Calculations on As2Fe2Sr (I4/mmm) with DFT-PBEsol (remark: without LO-TO splitting) yield a highest optical phonon frequency at Γ of 328 cm^-1. When it is measured, the highest zone-centre phonon is 264 cm⁻¹ (tetragonal ThCr2Si2 type, 300 K, polarized Raman scattering).
With r2SCAN+D3, we obtain for spinel Cr2HgSe4 (remark: D3 may have made this false) a unit-cell parameter a of 10.759 Å. In experiments on it, a = 10.725 Å (spinel).
Calculations on EuMg2Sb2 (P-3m1) with HSE06+D3 yield a formation enthalpy of -0.90 eV atom⁻¹.
With revPBE, we obtain for cubic Laves phase Fe2Lu a formation enthalpy of -0.14 eV atom⁻¹.